[revPBE] SnInAg in Cm (remark: doubtful): mean Fermi velocity = 10.11 10⁵ m/s
[PET-OMat-S+D3(BJ) (machine-learned potential)] WMoS2Se2 in P3m1, -2.4% biaxial strain in the (0001) plane: volume = 17.9 Å³ per atom
[mBJ] bridgmanite (MgSiO3) in Pnma, -0.75% uniaxial strain along [100]: hole mass (harmonic mean over directions) = 1.786 m_e
[DFT (PBE)] HgZnBr4, 2D slab, +2.4% equibiaxial in-plane strain (remark: without LO-TO splitting): highest zone-center phonon = 143 cm⁻¹
[DFT (PBE)] LiNiO2 in Imma: density = 4.883 g/cm³, mean distance to the nearest neighbour = 1.963 Å, lattice constant a = 5.680 Å, lattice constant b = 8.245 Å, lattice constant c = 5.672 Å; vs measured: LiNiO2 (layered, R-3m): density 4.8 g/cm³ (theoretical (crystallographic) density)
[DFT (r2SCAN)] Cu2O in Pn-3m: bulk modulus = 127 GPa; vs measured: bulk modulus 112 GPa (cuprite, simple cubic, quoted earlier experiment)
[DFT (PBEsol)] Ge2PBr, 2D slab, +2% equibiaxial in-plane strain: electron affinity = 4.51 eV
[PW91] SrAgAsS3 in Cc (remark: doubtful: it includes the strain energy of another functional's geometry): formation energy = -0.80 eV per atom
[DFT (r2SCAN)] LiSbSe2 in I41/amd: formation energy = -0.72 eV per atom
[DFT (PBE)] NbTa3C4 in Cmmm, -2% [010] uniaxial strain: density of states within about 0.2 eV of the Fermi level = 0.332 states/eV per atom, energy relative to the unstrained cell = 10.47 meV/atom, uniaxial stress, positive in tension = -15.61 GPa
[DFT (PBE)] CrW4N5 in I4/m, P = 3 GPa: density of states within about 0.2 eV of the Fermi level = 0.285 states/eV per atom, spin polarisation near the Fermi level = 22.12 %, largest spin moment on one atom = 3.121 μB
[SevenNet-0 (machine-learned potential)] NiHf2 in I4/mcm: formation energy = -0.36 eV per atom
[DFT (PBE)] AuSbS2 in C2/m, at 1.5 GPa: volume = 21.3 Å³ per atom
[PET-OMAD-S+D3(BJ) (machine-learned potential)] GaInSe2 in P-6m2, biaxially strained by -1.6% in the (0001) plane: volume = 24.6 Å³ per atom
[SCAN] La3AlO6 in R-3 (remark: doubtful: it includes the strain energy of another functional's geometry): formation energy = -3.60 eV per atom
[MACE-MPA-0 (machine-learned potential)] HfGeO4 in Pnc2 (remark: doubtful: it relaxed to a cell whose proportions differ from the given one's by over 8%): shear modulus (Hill average) = 79.10 GPa, Young's modulus (Hill average) = 212.9 GPa, Poisson's ratio (Hill average) = 0.346, longitudinal speed of sound in a polycrystal = 6.323 km/s, transverse speed of sound in a polycrystal = 3.071 km/s, elastic Debye temperature = 470.7 K